Simulation summary

GeAsSe in Pnna, +4.5% [100] uniaxial strain by r2SCAN+D3(BJ) -> length of lattice vector a 5.311 Å, cell length b 9.978 Å, c-axis length 11.71 Å, density 4.847 g/cm^3, mean distance to the closest neighbouring atom 2.398 Å, minimum first-shell coordination distance d_min of Se 2.366 Å; vs experimental value: GeAsSe (Pnna): a = 5.062, b = 10.117, c = 11.687 Å (diffraction, on the paper's own axes); unstrained GeAsSe (Pnna): density 5.03 g/cm³ (X-ray density, X-ray diffraction)
ordered GaTe0.5S0.5 in P-6m2, P3m1-ordered, unlike-pair fraction 0% by vdW-DF3-opt1 (remark: doubtful: it includes the strain energy of another functional's geometry) -> formation energy from the elements -0.45 eV/atom